Simulation summary

InScO3 (R-3c, #167)
functional: DFT (PBEsol)
Debye temperature (elastic): 458.9 K

Si11GeN16 (P1, #1), +2% uniaxial strain parallel to [001]
functional: HSE06@PBE
theoretical bandgap energy: 5.79 eV

TiAs (P63/mmc, #194)
functional: PET-OMat-S (machine-learned potential)
V/N: 17.5 Å³/atom

Al3GaO6 (R-3, #148)
functional: DFT (PBEsol)
theoretical minimum direct energy gap: 4.900 eV
observed: Al3GaO6 (alloy, R-3c): band gap 7.88 eV (film, XPS energy-loss onset)

InGaO3 (R3c, #161), fixed InAlO3 cell
functional: DFT-LDA
theoretical minimum direct energy gap: 2.083 eV
observed: unstrained InGaO3 (β-Ga2O3 type, C2/m): band gap 3.3 eV (approximate)

Ba2CaAs2 (Cmc21, #36), (001) biaxial strain, ε = +3.6%
functional: DFT (PBEsol)
remark: doubtful
E(ε) − E(0): 14.07 meV atom⁻¹

AlB3N4 (Imm2, #44)
functional: PBE+D3(BJ)
electron effective mass: 0.66 m₀

Al2NP (P3m1, #156), (0001) biaxial strain, ε = -4.5%
functional: DFT (PBEsol)
theoretical bandgap energy: 0.00 eV